Computed values

Calculations on cuprite Cu₂O ([001]–[110] shear strain: +2.25%) with revPBE (remark: without LO-TO splitting) yield a highest phonon wavenumber at q = 0 (without LO–TO splitting) of 594 cm⁻¹. Experiment gives unstrained Cu2O (cuprite, Pn-3m) a highest zone-centre phonon of 605 cm⁻¹ (single crystal, infrared reflectance with Kramers-Kronig transformation).

With DFT (r2SCAN), we obtain for Ti2VCu3 [P3m1] (at 6 GPa) an electronic density of states near the Fermi level (within about 0.2 eV) of 0.874 states/eV per atom.

Calculations on Rb₂Bi₃ [Fmmm] with DFT (r2SCAN) yield an electronic density of states near the Fermi level (within about 0.2 eV) of 0.139 states/eV per atom.

With SevenNet-l3i5 (machine-learned potential), we obtain for Ba₃CdF₈ [Pm] (+2.4% strain applied along the [100] axis) a volume per atom of 17.8 A^3/atom.

With HSE06@PBE, we obtain for an ultrathin sheet of ordered InSe₀.₅S₀.₅ a calculated minimum vertical band gap of 2.699 eV.

Calculations on MgZnGeO₄ [Imma] (-2% strain applied along the [100] axis) with DFT (PBEsol) yield a volume per atom of 10.5 A^3/atom.

With HSE06@PBE, we obtain for moissanite-6H (SiC) (biaxially strained by -1% in the (101̄0) plane) a calculated energy band gap of 2.86 eV. Experimentally, unstrained SiC (6H, P63mc) has a band gap of 2.9 eV (300 K, indirect).

With DFT (PBEsol), we obtain for V₃Pb [P6₃/mmc] (biaxially strained by +0.5% in the (0001) plane) a volume per atom of 15.8 A^3/atom. In experiments on unstrained V3Pb (Pm-3n), the volume is 15.04 Å³/atom (diffraction).